Task: estimate the DFT-PBE result for CuPt-ordered In0.5Ga0.5Sb (-2.4% (0001) biaxial strain, out-of-plane dimension fixed).
Answer: lowest optical phonon at the zone centre (negative if imaginary) 33.30 cm⁻¹

Task: estimate the DFT (LDA) result for Bi2GaTl in P4/mmm (constrained to the TlInBi2 lattice).
Answer: density of states within about 0.2 eV of the Fermi level 0.467 states/eV per atom

Task: estimate the PET-OMat-S (machine-learned potential) result for AgCuS in Cmcm (biaxial ε∥ = -1.5%, (001) plane).
Answer: lowest optical phonon at the zone centre (negative if imaginary) 35.12 cm⁻¹

Task: estimate the PET-MAD-S 1.6 (machine-learned potential) result for AuBiFP in P3m1 (remark: doubtful: it includes the strain energy of another functional's geometry).
Answer: energy of formation -0.5 eV per atom

Task: estimate the DFT-PBE result for W3Mo2 in Fmmm (-1% biaxial strain in the (001) plane).
Answer: density of states within about 0.2 eV of the Fermi level 0.512 states/eV per atom, energy relative to the unstrained cell 5.232 meV/atom and mean in-plane stress, positive in tension -5.319 GPa

Task: estimate the DFT-PBE result for spinel Na2O4W (at p = 20 GPa).
Answer: calculated band gap 5.3 eV

Q: What does DFT-PBE give for CuF4K2 in C2/m (constrained to the K2AgF4 lattice)?
A: The largest spin moment on one atom is 0.686 μB.

In the lab, BeSe (zincblende, F-43m) shows a bulk modulus of 92 GPa.
Task: estimate the PBEsol+D3 result for wurtzite BeSe.
Answer: bulk modulus 82 GPa

Task: estimate the WC result for WGeNi in Amm2 (on the lattice of WGeSi).
Answer: density of states within about 0.4 eV of the Fermi level 0.961 states/eV per atom

Q: What does DFT (LDA) give for Al2CaO6Sr in P4/mmm (uniaxially strained by +1.5% along [001], zero transverse strain)?
A: The density of states within about 0.2 eV of the Fermi level is 0.645 states/eV per atom.

Task: estimate the DFT-PBE result for Ge2N8Si3Sn in Pm.
Answer: mean electron mass 0.38 electron masses

Measurements on BaO3Ti (P4mm) find a formation enthalpy of -1659.8 kJ/mol (298 K).
Q: What does DFT (r2SCAN) give for tetragonal BaO3Ti (remark: doubtful: it includes the strain energy of another functional's geometry)?
A: The energy of formation is -3.4 eV per atom.

Q: What does MACE-MPA-0 (machine-learned potential) give for IrO8Ru3 in Cmmm (biaxial ε∥ = +2%, (010) plane)?
A: The energy relative to the unstrained cell is 13.04 meV/atom and the mean in-plane stress, positive in tension is 9.461 GPa.

Q: What does DFT-PBE give for MoN3Nb2 in P-3m1?
A: The density of states within about 0.2 eV of the Fermi level is 0.550 states/eV per atom.

Q: What does DFT-PBEsol give for BIn2N6Sc3 in P3m1?
A: The density is 5.947 g/cm³, the mean distance to the nearest neighbour is 2.178 Å, the lattice constant a is 3.126 Å, the lattice constant c is 15.15 Å and the mean distance from the B site to its 6 nearest neighbours is 2.027 Å.

As measured, TiCu (P4/nmm) has a formation enthalpy of -22.2 kJ/mol, or -0.115 eV/atom (powder, calorimetry).
Task: estimate the revTPSS result for B2 TiCu in Pm-3m (remark: doubtful: it includes the strain energy of another functional's geometry).
Answer: energy of formation 0.0 eV per atom

Q: What does DFT-PBE give for LaSe in Fm-3m (constrained to the LaS lattice)?
A: The density of states within about 0.2 eV of the Fermi level is 0.550 states/eV per atom, the mean Fermi velocity is 7.280 10⁵ m/s, the shear modulus (Hill average) is 38.81 GPa, the Young's modulus (Hill average) is 104.4 GPa, the elastic constant C11 is 278.9 GPa and the elastic constant C12 is 29.31 GPa.

Q: What does PET-OMAD-S (machine-learned potential) give for Bi3Sb in R3m (+1% biaxial strain in the (0001) plane) (remark: without LO-TO splitting)?
A: The top optical phonon is 124 cm⁻¹.

Task: estimate the DFT (LDA) result for CoMgO2 in Cm (biaxial ε∥ = +1%, (100) plane).
Answer: largest spin moment on one atom 2.135 μB

Task: estimate the MACE-MPA-0 (machine-learned potential) result for Ba2Hf3O9Sr in P4/mmm (remark: without LO-TO splitting).
Answer: top optical phonon 785 cm⁻¹

Q: What does RPBE give for WC-type NV (+1% [1-100] uniaxial strain) (remark: doubtful)?
A: The density of states within about 0.2 eV of the Fermi level is 0.152 states/eV per atom.

Experimentally, TiCrP (P-62m) at ambient pressure has a volume of 12.96 Å³/atom (diffraction).
Task: estimate the DFT (r2SCAN) result for TiCrP in P-62m (at 10 GPa).
Answer: volume 12 Å³ per atom

Q: What does PBE+rVV10L give for a sheet of SnGeS2TeSe (+2% uniaxial strain in its plane, at right angles to a shortest lattice vector) (remark: doubtful)?
A: The density of states within about 0.2 eV of the Fermi level is 0.250 states/eV per atom.

Task: estimate the DFT-PBE result for ordered Cd0.5Hg0.5Te in P3m1.
Answer: elastic constant C44 10.51 GPa, Poisson's ratio (Hill average) 0.336, longitudinal speed of sound in a polycrystal 2.825 km/s, transverse speed of sound in a polycrystal 1.404 km/s and elastic Debye temperature 141.3 K